Calculations on hexaindium heptasulfide (In₆S₇) [P2₁/m] with RPBE yield a volume of 25.4 Å³ per atom. Experimentally, it has a volume of 22.86 Å³/atom (diffraction).

Calculations on ytterbium monotelluride (YbTe) [Fm3̄m] with AM05 yield a lattice constant a of 6.172 Å. Experiment gives it a = 6.353 Å (NaCl type).

Calculations on α-K₂Hg₃Sn₂S₈ (based on the r²SCAN-rVV10 crystal structure) with hybrid DFT (HSE06) yield a theoretical least direct gap of 2.89 eV.

Calculations on α-iron sesquioxide [R3̄c] with BLYP (remark: in its own antiferromagnetic order) yield a magnetic moment of 0.00 μB per atom. Experiment gives Fe2O3 (R-3c) a saturation moment per atom of 0.002 μB (α (hematite), in a saturating field, along perpendicular to [111], weak ferromagnetic moment of canted antiferromagnet).

Calculations on chalcopyrite CdSnP2 [I-42d] (on the r2SCAN+rVV10 structure) with r²SCAN+rVV10 with independent particles and r²SCAN+rVV10's gap yield an electronic permittivity of 11.0. Measurements on it find an electronic permittivity of 10 (chalcopyrite).

Calculations on BeAl6O10 [P21/c] with r²SCAN0 yield a theoretical least direct gap of 8.97 eV.

With DFT (LDA), we obtain for hercynite (iron(II) aluminate) a spin moment of Fe of 3.05 μB.

Calculations on B11 TiAg [P4/nmm] with r²SCAN0 yield a lattice constant a of 2.892 Å and a lattice constant c of 8.167 Å. Experimentally, it has a = 4.11 Å (tP4).

Calculations on uranium diarsenide (UAs₂) [P4/nmm] with DFT (LDA) yield a volume of 19.8 Å³ per atom. When it is measured, the volume is 21.15 Å³/atom (diffraction).

With r²SCAN+D3, we obtain for Ca₃Fe₂Si₃O₁₂ [Ia3̄d] a formation energy of -2.93 eV per atom. In experiments on it, the formation enthalpy is -5778.1 kJ/mol (andradite, 298.15 K).

Calculations on antifluorite dipotassium sulfide with MS2 yield a theoretical band gap of 2.77 eV.

With r²SCAN+U with independent particles and HSE06's gap, at long wavelengths, we obtain for T′-neodymium copper oxide (cell and ions relaxed in r2SCAN+U) a refractive index of 2.16 and a birefringence of 0.277.

With B3LYP, we obtain for Nd2Zr2O7 [Fd-3m] a lattice constant a of 10.783 Å. Experiment gives it a = 10.691 Å (cubic pyrochlore, 300 K, powder XRD).

Calculations on zircon-type gadolinium orthovanadate with r²SCAN+D3 yield an isotropic shear modulus of 48.8 GPa, an isotropic Young's modulus of 131 GPa, an isotropic Poisson's ratio of 0.342, an elastic constant C11 of 250 GPa, an elastic constant C12 of 47.4 GPa and an elastic constant C13 of 87.0 GPa.

Calculations on rutile chromium(IV) oxide [P4₂/mnm] with r²SCAN+rVV10 yield a longitudinal speed of sound of 9.23 km/s, a transverse speed of sound of 4.96 km/s and a Debye temperature of 766 K.

Calculations on YbCd₆ [I23] with r²SCAN+D3 yield a formation energy of -0.24 eV per atom.

With PBE+D3, we obtain for Cs₂Hg₃S₄ [Ibam] a formation energy of -0.64 eV per atom.

Calculations on rhombohedral samarium metal with rVV10 yield a longitudinal speed of sound of 3.10 km/s, a transverse speed of sound of 1.78 km/s and a Debye temperature of 181 K. Experimentally, it has a longitudinal speed of sound of 2.89 km/s, a transverse speed of sound of 1.64 km/s and a Debye temperature of 166 K (rhombohedral).

Calculations on monoclinic strontium chromate(VI) with revPBE yield a formation energy of -2.30 eV per atom. In experiments on it, the formation enthalpy is -1435 kJ/mol, or -2.479 eV/atom (monoclinic).

Calculations on wittichenite BiCu₃S₃ with SCAN (remark: without LO-TO splitting) yield a highest zone-center phonon of 355 cm⁻¹. In experiments on BiCu3S3 (P212121), the highest zone-centre phonon is 331 cm⁻¹ (film, Raman).

With revTPSS, we obtain for PdPb2 [I4/mcm] a lattice constant a of 6.898 Å and a lattice constant c of 5.781 Å. Experiment gives it a = 6.849, c = 5.833 Å (CuAl2 type, X-ray diffraction).

With PBEsol+U, on the crystal relaxed again in that, with a U of 6.2 eV on Ni, we obtain for ilmenite nickel titanium oxide [R3̄] a highest phonon at Γ with LO-TO splitting of 760 cm⁻¹.

Calculations on cubic cobalt monoxide [Fm3̄m] with PBE+U yield a static dielectric constant of 17.4. When it is measured, the static permittivity is 14.2 (rocksalt, paramagnetic, single crystal, 300 K, dielectric spectroscopy).

Calculations on rutile-type ruthenium oxide with r²SCAN+rVV10 yield a volume of 10.4 Å³ per atom. In experiments on it, the volume is 10.45 Å³/atom (diffraction).

With HSEsol, we obtain for antimony telluride iodide (SbTeI) [C2/m] a formation energy of -0.26 eV per atom. In experiments on it, the formation enthalpy is -55.9 kJ/mol (at 298 K, by electromotive force measurements).

Calculations on KYbSiS₄ [P2₁] (at the r2SCAN geometry) with HISS yield a theoretical least direct gap of 2.66 eV.

Calculations on AlB2-type NbB2 [P6/mmm] with rVV10 yield a formation energy of -0.65 eV per atom. Experiment gives NbB2 (P6/mmm) a formation enthalpy of -247 kJ/mol (298 K, oxygen bomb calorimetry).

Calculations on lanthanum zirconium oxide (La₂Zr₂O₇) [Fd3̄m] with DFT (r2SCAN) yield a formation energy of -3.80 eV per atom. Measurements on it find a formation enthalpy of -4102 kJ/mol, or -3.865 eV/atom (powder, 298 K, high-temperature oxide melt drop solution calorimetry).

Calculations on C14 ZrAl2 [P63/mmc] with hybrid DFT (HSE06) yield a lattice constant a of 5.278 Å and a lattice constant c of 8.724 Å. As measured, ZrAl2 (P63/mmc) has a = 5.282, c = 8.748 Å (Zn2Mg type).

Calculations on LuFe2O4 [R-3m] with BLYP yield a volume of 12.7 Å³ per atom. Measurements on LuFe2O4 (R-3m) find a volume of 12.34 Å³/atom (diffraction).

With B3LYP, we obtain for RbTbSe₂ [R3̄m] a volume of 32.3 Å³ per atom. Experiment gives it a volume of 30.37 Å³/atom (153 K, diffraction).

With r²SCANh, we obtain for chalcopyrite CdGeP2 [I-42d] a volume of 22.3 Å³ per atom. Experiment gives it a volume of 22.15 Å³/atom (diffraction).